First-principles data

CaFHO (space group R3m), (0001) in-plane biaxial strain of +1.6% by GGA-PBEsol → calculated smallest direct gap 4.959 eV
HfS₂Se₂Sn (space group Cm), -3% [001] uniaxial strain by HSE06+D3(BJ) → calculated smallest direct gap 0.985 eV, energy relative to the unstrained cell 7.015 meV/atom, uniaxial stress, positive in tension -3.240 GPa
monoclinic HfO2 (space group P21/c), +3.38% shear strain between [001] and [010] by PBE0-1/3 → calculated smallest direct gap 7.269 eV; vs expt.: unstrained HfO2 (monoclinic, P21/c): smallest direct gap = 5.61 eV (powder, 300 K, diffuse reflectance)
BaTl2Te4 (space group P4/nbm) by r2SCAN50 → calculated smallest direct gap 2.084 eV